Calculated properties

SCAN+rVV10 gives Nb₂YK₃O₈ in P3̄m1 a mean electron effective mass of 1.02 electron masses.

r2SCAN predicts that Ga₅InSb₆ in P3m1 (-1% (101̄0) biaxial strain) (remark: without LO-TO splitting) has a highest zone-center phonon frequency of 225 cm⁻¹.

WC gives K2PtS2 in Immm a volume of 23.8 Å³ per atom. As measured, K2PtS2 (Immm) has a volume of 23.82 Å³/atom (diffraction).

PET-MAD-S 1.6 (machine-learned potential) gives Ru₆TiW in P6̄m2 a lowest optical phonon at the zone centre (negative if imaginary) of 87.10 cm⁻¹.

HSE06+D3 gives TeSe2 in C2 (-0.8% uniaxial strain along [010]) a calculated smallest direct gap of 1.793 eV.

r2SCAN predicts that Li2GeO3 in Cmc21 has a density of 3.537 g/cm³, a mean distance to the nearest neighbour of 1.802 Å, a lattice constant a of 9.583 Å, a lattice constant b of 5.432 Å, a lattice constant c of 4.853 Å and a mean distance from the Ge site to its 4 nearest neighbours of 1.771 Å. When Li2GeO3 (Cmc21) is measured, the density is 3.53 g/cm³ (orthorhombic) and a = 9.634, b = 5.481, c = 4.843 Å (diffraction, on the paper's own axes).

r2SCAN gives MgGeO3 in C2/m a mean distance from the Ge site to its 4 nearest neighbours of 1.771 Å.

GW (G0W0 from r²SCAN) predicts that RbSbF6 in R-3 has a calculated band gap of 10.87 eV.

r2SCAN predicts that FeSi in Pm-3m (-2% biaxial strain in the (111) plane) has a lowest optical phonon at the zone centre (negative if imaginary) of 297.7 cm⁻¹.

r²SCAN+SOC predicts that CuIr₂Sc₄ in R3̄m has a volume of 18.6 Å³ per atom.

HSE06 gives PbSrBa in F4̄3m a formation energy of -0.62 eV per atom.

PBEsol gives CrNb₃C₄ in Pm3̄m (remark: without LO-TO splitting) a highest zone-center phonon frequency of 630 cm⁻¹.